{"compound": "monoclinic Sc3RhGaAl2SnGe", "space_group": "Pm", "method": "HSE12", "average volume per atom [Å³ per atom]": 18.2}
{"compound": "orthorhombic H6CoN2Cl2", "space_group": "Imma", "system": "neutral N-on-Cl antisite defect, 44-atom cell, from the pure elements", "method": "PET-OMat-S (machine-learned potential)", "formation energy [eV]": 2.85}
{"compound": "cubic MgV4S8 (001)", "space_group": "F-43m", "system": "4.9 Å film", "method": "HISS", "remark": "doubtful: the cells may be in different spin or electronic states, so their differences needn't come from the stated change", "ionization potential [eV]": 6.99}
{"compound": "cubic BZO", "system": "Gd on the Ba site, 25% Gd", "method": "AM05+U", "calculated largest Eg near the Fermi energy [eV]": 3.346, "calculated energy gap between occupied and unoccupied states [eV]": 0.000, "measured": "undoped BaZrO3 (cubic perovskite, Pm-3m): band gap = 4.76 eV (UV-visible transmittance)"}
{"compound": "orthorhombic NbRu6Al5 (001)", "space_group": "Immm", "system": "6.4 Å film", "method": "DFT (r2SCAN)", "density of states within about 0.2 eV of the Fermi energy [states/eV per atom]": 0.716}
{"compound": "tetragonal Pd4As (001)", "space_group": "P-421c", "system": "8.5 Å film", "method": "DFT (r2SCAN)", "average nearest-neighbour interatomic distance [Å]": 2.422, "film thickness measured between the outermost atomic centers [Å]": 7.155, "minimum atomic pair distance r_min [Å]": 2.381}
{"compound": "RuFeAl2", "space_group": "Fm-3m", "system": "Si substituting for Al, 1 in 16", "method": "MS-B86bl", "remark": "doubtful: it includes the strain energy of another functional's geometry", "ΔE_sub [eV]": -1.90}
{"compound": "Ta3NbIr5", "space_group": "Imm2", "method": "hybrid DFT (HSE06)", "E_form [eV per atom]": -0.73}